DFT results

compound	symmetry	case	method	remark	result	experiment
AlCuRh₂	Fm3̄m, #225	-	r2SCAN	-	near-Fermi-level density of states (DOS, window half-width ≈ 0.2 eV) 0.892 states/eV per atom; average vF 3.881 10⁵ m/s	-
Cu₂GeMnS₂Te₂	Fmm2, #42	-	r2SCAN	-	frequency of the lowest Γ-point optical mode (negative values denote imaginary frequencies) 49.59 1/cm	-
O₂RbY	P6₃/mmc, #194	on the lattice of CsYO2	r2SCAN	-	average distance from each atom to its closest neighbor 2.522 Å; mean bond length between the Rb site and its 6 nearest neighbours 3.046 Å	-
AgAlO₅S	C2/c, #15	-	r2SCAN	-	frequency of the lowest Γ-point optical mode (negative values denote imaginary frequencies) 26.29 1/cm; ε∞ (isotropic average) 3.149; directionally averaged long-wavelength refractive index 1.775	-
ordered Sc₀.₂₅Ga₀.₅Al₀.₂₅N	P2/m, #10	-	PET-OMAD-S (machine-learned potential)	without LO-TO splitting	highest-frequency Γ mode without LO–TO splitting 683 1/cm	-
AlInN₇Sc₅	R3m, #160	-	PBEsol	doubtful	static εr 42.8	-
Cu₃Mo₃Rh₂	P4̄m2, #115	-	r2SCAN+SOC	-	cell volume per atom 13.7 Å^3/atom	-
AsCsZn	P6̄m2, #187	-	PBEsol+D3(BJ)	-	electron effective mass 0.07 m0	-
AcCuO₆Se	P312, #149	-	PBEsol	doubtful: two programs disagree under PBEsol	calculated bandgap 0.33 eV	-
alpha-Zn2V2O7	C2/c	-1.5% uniaxial strain along [001]	r2SCAN	-	cell volume per atom 13.1 Å^3/atom	unstrained Zn2V2O7 (C2/m): volume = 12.71 Å³/atom (diffraction)
F₆ScY	Fm3̄m, #225	-	PBEsol	-	static εr 7.1	-
SnSTe	R-3m	-	HSE06+D3(BJ)	-	E_form -0.29 eV/atom	-
Al₂Ga₂O₈Ti	C2/m, #12	-	HLE17	-	calculated bandgap 2.70 eV	-
ordered Cs₀.₅Na₀.₅Br	R3̄m, #166	at 3 GPa	HSE06+BSE	-	index of refraction n at a wavelength of 589 nm accounting for electron-hole attraction 1.928	-
BaMnWO6	P312	-	r2SCAN	-	frequency of the lowest Γ-point optical mode (negative values denote imaginary frequencies) 67.55 1/cm	-
Cu₂In₂Se₅Zn	Cm, #8	-	MACE-MPA-0 (machine-learned potential)	-	E_form -0.50 eV/atom	-
C₃Mo₂NbTa	R3m, #160	-	SOGGA	-	calculated bandgap 0.00 eV	-
1T-niobium diselenide	-	+0.75% uniaxial strain along [1-100]	r2SCAN+D3(BJ)	-	frequency of the lowest Γ-point optical mode (negative values denote imaginary frequencies) 153.1 1/cm	-
CaPdCuGe2	I-4m2	-	LDA	-	near-Fermi-level density of states (DOS, window half-width ≈ 0.2 eV) 0.447 states/eV per atom	-
V₃W₅	Im3̄m, #229	-	PBEsol	-	near-Fermi-level density of states (DOS, window half-width ≈ 0.2 eV) 0.538 states/eV per atom; arithmetic mean of the Voigt and Reuss shear moduli 116.0 GPa; polycrystalline Young's modulus (Hill) 305.8 GPa; elastic stiffness coefficient c11 473.0 GPa; elastic stiffness coefficient c12 185.2 GPa; elastic stiffness coefficient c44 100.3 GPa	-
In₃NaP₂Te₂	P4̄m2, #115	-1% biaxial strain in the (001) plane	HSE06	without LO-TO splitting	highest-frequency Γ mode without LO–TO splitting 320 1/cm	-
wolframite-type nickel molybdate	-	-1% biaxial strain in the (001) plane	PBEsol+DMFT	not the ground state	largest persistent d-electron local moment in the paramagnet 1.829 Bohr magnetons; largest instantaneous d-shell magnetic moment 1.881 Bohr magnetons	-
AlHf₄Ni	I422, #97	-	HSE06	without LO-TO splitting	highest-frequency Γ mode without LO–TO splitting 338 1/cm	-
Cl₂Fr₂K₂O	I4/mmm, #139	-	LDA	-	hole eff. mass (directional harmonic avg.) 1.614 m0	-
Ca₃Se₄Sn	Pm3̄m, #221	-	PBEsol	doubtful: the gap is so narrow that the bands may be inverted	hole eff. mass (directional harmonic avg.) 0.024 m0	-
CaCu₂S₄Si	I4̄2m, #121	+1.6% uniaxial strain along [100]	SevenNet-l3i5 (machine-learned potential)	without LO-TO splitting	highest-frequency Γ mode without LO–TO splitting 485 1/cm	-
AgPdTi₂	P4/mmm, #123	-	r2SCAN	-	density ρ 8.025 g cm⁻³; average distance from each atom to its closest neighbor 2.771 Å; lattice parameter a 2.800 Å; c 8.184 Å; mean bond length between the Ti site and its 14 nearest neighbours 2.985 Å	-
ordered Si₁.₅Ge₀.₅C	Imm2, #44	-	LAK	-	calculated bandgap 0.00 eV	-
Sb₂Zn	Pna2₁, #33	-	HSE06	without LO-TO splitting	highest-frequency Γ mode without LO–TO splitting 207 1/cm	-
C₃Si₂W	Imm2, #44	+1.5% uniaxial strain along [001], other dimensions held	HSE06	-	near-Fermi-level density of states (DOS, window half-width ≈ 0.2 eV) 0.221 states/eV per atom; strain energy per atom 2.844 meV atom⁻¹; uniaxial stress (+ tensile, − compressive) 5.386 GPa	-
ordered Mo₀.₅W₀.₅O₃	P4/n, #85	-	r2SCAN	-	frequency of the lowest Γ-point optical mode (negative values denote imaginary frequencies) -185.3 1/cm	-
NaAg4Br5	I4/mmm	+1.6% biaxial strain in the (001) plane	MACE-MPA-0 (machine-learned potential)	-	frequency of the lowest Γ-point optical mode (negative values denote imaginary frequencies) 18.54 1/cm	-